First-principles data

Calculations on Pt3Ga (space group P4/mbm) with r2SCAN yield an E_f of -0.48 eV/atom. In the lab, Pt3Ga (Pm-3m) shows a formation enthalpy of -165 kJ/mol (powder, direct synthesis calorimetry at 1373 K).
With HSEsol, we obtain for Ag16In8Al7BSe32 (space group I-4) a calculated E_gap with SO coupling of 1.47 eV, a calculated density of 5.55 g cm⁻³ and an E_compound − E_competing phases of 5 meV atom⁻¹.
With r2SCAN, we obtain for Sr2CaPd3O6 (space group Fmmm) a total magnetic moment per atom of 0.00 μB/atom.
With r2SCAN+rVV10, we obtain for Hg8Zn3CoSe12 (space group P1) a total magnetic moment per atom of 0.00 μB/atom.
Calculations on Y2ReC2(010) (space group Pnma) with r2SCAN+rVV10 yield a vacuum work function of 3.54 eV.
Calculations on Ca23ZnSn4O32 (space group Cmmm) with r2SCANh yield a calculated density of 3.86 g cm⁻³ and an E_compound − E_competing phases of 27 meV atom⁻¹.
Calculations on Sm2Co2Cl (space group R-3m) with r2SCAN yield a modulus of rigidity of 25 GPa and a modulus of elasticity of 65 GPa.
With r2SCAN, we obtain for a neutral Cu vacancy in Er4CuS3 (space group Cmmm) (Cu-rich) a formation enthalpy of 0.43 eV.